Formula & Symmetry & Method & Remark & Formation energy [eV per atom] & experimental value \\
\hline
CrB-type SrSi & Cmcm & WC & doubtful: it includes the strain energy of another functional's geometry & -0.51 & formation enthalpy -103.4 kJ/mol (powder, 298 K, Knudsen effusion mass spectrometry and weight loss) \\
Hf3Ru6InGa2 & Immm & MACE-MPA-0 (machine-learned potential) & - & -0.56 & - \\
SrCuSi & P6$_3$/mmc & PBEsol & - & -0.35 & - \\
InB$_3$N$_3$As & P3m1 & RPA@r2SCAN & - & 0.01 & - \\
BSi$_2$Sb & I$\bar{4}$2d & r2SCAN & - & 0.13 & - \\
ordered ZnS$_{0.5}$Se$_{0.5}$ & Pmc2$_1$ & r2SCAN & - & -0.91 & - \\
CdHg$_2$In$_3$Sb$_3$S$_3$ & Cm & HSE06 & doubtful: this method may have relaxed the cell to another structure than the given one & -0.31 & - \\
LiYC & F-43m & RPA@r2SCAN & - & -0.29 & - \\
RbK2TlBr4 & P2/m & r2SCAN & - & -1.82 & - \\
CdAg & R$\bar{3}$m & HSE06 & doubtful: it includes the strain energy of another functional's geometry & -0.06 & CdAg (Pm-3m): formation enthalpy -0.093 eV/atom \\
Pb$_3$Hg$_2$Se$_5$ & R3m & LDA & - & -0.20 & - \\
Ba$_6$GeO$_8$ & Fm$\bar{3}$m & WC & doubtful: it includes the strain energy of another functional's geometry & -2.34 & - \\